Simulation summary

- AlInB8P6Sb4 in Pm, uniaxially strained by +2% along [010], zero transverse strain: DFT (r2SCAN) calculated E_gap 0.46 eV
- C18H12 in C2/c, 0.5 GPa: HSE06+D3 calculated E_gap 3.15 eV; vs observed: C18H12 (C2/c) at ambient pressure: optical gap 3.3 eV (20 K, transmission EELS)
- 2H delafossite AgAlO2: MS2 calculated E_gap 1.54 eV; vs observed: AgAlO2 (Pna21): band gap 2.95 eV (powder)
- Rb4AuI2Cl in P-1: hybrid DFT (HSE06) calculated E_gap 3.75 eV
- B2Al2NP3 in P3m1: hybrid DFT (HSE06) calculated E_gap 0.50 eV
- VPt3Se5Te3 in P3m1: HSE03 calculated E_gap 0.00 eV
- TiRhCoTl in I-4m2: DFT (r2SCAN) calculated E_gap 0.00 eV
- Mg2Pt9Au in P4/mmm: MS-B86bl calculated E_gap 0.00 eV